Simulation summary

ScPt2Zn in I4/mmm, No. 139 by r2SCAN+SOC => enthalpy of formation -1.02 eV/atom
Ti2NbSi2 in P4/mbm by PBEsol => theoretical bandgap energy 0.00 eV
HfSi in Fm-3m, No. 225 by rMS-RPBEl => volume 19.0 Å^3/atom [experimental value: HfSi (Pnma): volume 16.97 Å³/atom (diffraction)]
Pt3Pd in Pm-3m by BEEF-vdW => volume 15.8 Å^3/atom
Ag4Cd2Si2SeS7 in Pm, No. 6 by r2SCAN => m_e* 0.21 m_e
AlN in Fm-3m, No. 225 by r2SCAN+D3(BJ)-ATM => theoretical smallest direct gap 6.643 eV [experimental value: AlN (F-43m): smallest direct gap 5.93 eV (film, spectroscopic ellipsometry)]
ZrSnSSe3 in Cm, No. 8 by r2SCAN+D3(BJ) => length of lattice vector a 6.537 Å, unit-cell edge length b 3.775 Å, unit cell dimension c 12.27 Å, density 5.255 g/cm3, mean nearest-neighbor separation 2.655 Å, lattice angle β of the conventional cell 90.00 °
YAgTe2 in P-421m, No. 113 by r2SCAN => theoretical smallest direct gap 1.143 eV
Pt7Ag in Fm-3m, No. 225 by LAK => theoretical bandgap energy 0.00 eV
CsTaF3 in Pm-3m by PBEsol+D3(BJ)-ATM => c11 158.9 GPa, c12 54.83 GPa, c44 -10.01 GPa
BaCaIn2AsP in C2/m, No. 12 by r2SCAN => density 4.948 g/cm3, mean nearest-neighbor separation 2.839 Å, length of lattice vector a 22.98 Å, unit-cell edge length b 4.257 Å, unit cell dimension c 7.416 Å, lattice angle β of the conventional cell 108.4 °
Mo3Pb in Pm-3n, No. 223 by SG4 => mean density of states in a window of roughly ±0.2 eV centred on E_F 0.640 states/eV per atom
NaHf2N3 in P-3m1, No. 164 by PET-MAD-S 1.6 (machine-learned potential) (remark: without LO-TO splitting) => highest phonon wavenumber at q = 0 (without LO–TO splitting) 628 cm⁻¹
KNa3C4N4 in Fmm2, No. 42 by r2SCAN (remark: doubtful) => m_e* 2.17 m_e
Ti3Co2Ga in P4/mmm by vdW-DF-cx => mean density of states in a window of roughly ±0.2 eV centred on E_F 1.028 states/eV per atom
V3C2N in Immm, +1% biaxial strain in the (001) plane by GFN1-xTB (tight binding) (remark: without LO-TO splitting) => highest phonon wavenumber at q = 0 (without LO–TO splitting) 509 cm⁻¹
Ti2AuZn in I4/mmm by PET-OMat-S (machine-learned potential) => G_VRH 33.19 GPa, polycrystalline Young's modulus (Hill) 90.55 GPa, c11 143.4 GPa, c12 78.74 GPa, c13 98.14 GPa, c33 180.7 GPa
ordered Cs1.5Na1.5P in R-3m, No. 166 by v2-sregTM (remark: doubtful) => harmonic mean of the directional hole effective masses 1.894 m_e
CaZrCu2 in P4/mmm, No. 123 by r2SCAN+rVV10 (remark: doubtful) => average Fermi velocity 3.089 10⁵ m/s
InGa6P7 in R3m by r2SCAN => low-frequency dielectric constant 11.7
Ca2Pt2Cd in Immm by r2SCAN => electrical resistivity at 300 K 10.8 μΩ·cm
Hg3SSe2 in P31m by r2SCAN => lowest zone-center optical phonon frequency (negative if imaginary) 19.10 cm⁻¹
InHfIr2 in I4/mmm, No. 139 by PET-OMat-S (machine-learned potential) => volume 17.2 Å^3/atom
Ga2BN2Sb in Cm, No. 8 by PBEsol (remark: without LO-TO splitting) => highest phonon wavenumber at q = 0 (without LO–TO splitting) 1370 cm⁻¹
La2LuAlO6 in R-3, No. 148 by r2SCAN+D3(BJ) => average ε_∞ 4.444, isotropically averaged refractive index n(λ → ∞) 2.108, optical anisotropy Δn (n_e − n_o) -0.086
SnTa2O6 in C2/c by vdW-DF-cx (remark: doubtful: it includes the strain energy of another functional's geometry) => enthalpy of formation -2.80 eV/atom
InAl2P3 in P3m1, No. 156, +0.5% biaxial strain in the (0001) plane by rev-vdW-DF2 => theoretical smallest direct gap 1.813 eV
BaOsO3 in Pm-3m by CHGNet 0.3.0 (machine-learned potential) => lowest zone-center optical phonon frequency (negative if imaginary) 80.73 cm⁻¹
CdZn3SeTe3 in Amm2, No. 38 by PET-MAD-S 1.6 (machine-learned potential) => volume 28.6 Å^3/atom
InAlAsSb in Pmm2, No. 25, -2.4% biaxial strain in the (100) plane by r2SCAN => volume 27.8 Å^3/atom
Na2BaSrSb2 in P-4m2, No. 115 by PET-OMAD-S (machine-learned potential) => c44 6.85 GPa, Hill-averaged Poisson ratio 0.348, polycrystalline longitudinal elastic wave velocity v_l 3.046 km s⁻¹, transverse elastic wave velocity in the polycrystal 1.471 km s⁻¹, elastic Debye temperature θ_D 146.4 K
SrTiPt in P4/nmm, No. 129 by HSE12s => mean density of states in a window of roughly ±0.2 eV centred on E_F 0.824 states/eV per atom